Computed values

| Formula | Space group | measured | Theory | Result |
|---|---|---|---|---|
| Mg4Be7SiTe12 | P1 | - | HSEsol | calculated minimum direct band gap 1.72 eV; bandgap calculated with spin–orbit coupling (SOC) 1.40 eV; crystallographic density Dx 4.67 g/cm3; energy relative to competing phases 112 meV per atom |
| YN | P63/mmc | YN (Fm-3m): smallest direct gap 1.45 eV (powder, optical absorption edge), band gap 1.5 eV | DFT-HSE06 | calculated minimum direct band gap 1.98 eV; bandgap calculated with spin–orbit coupling (SOC) 1.69 eV |